Simulation summary

Within DFT (r2SCAN), orthorhombic strontium trisulfide (Pmma) is found to have a volume of 24.0 Å³ per atom.

hexagonal gallium arsenate (P6222) was studied in DFT (r2SCAN), where its volume equals 16.8 Å³ per atom. Experimentally, GaAsO4 (P3121) has a volume of 13.61 Å³/atom (173 K, diffraction).

cubic C4HfTa3 (Pm-3m) was studied in DFT (r2SCAN), where its volume equals 11.4 Å³ per atom.

orthorhombic HfRhZn (Cmcm) was studied in DFT (r2SCAN), where its volume equals 16.5 Å³ per atom.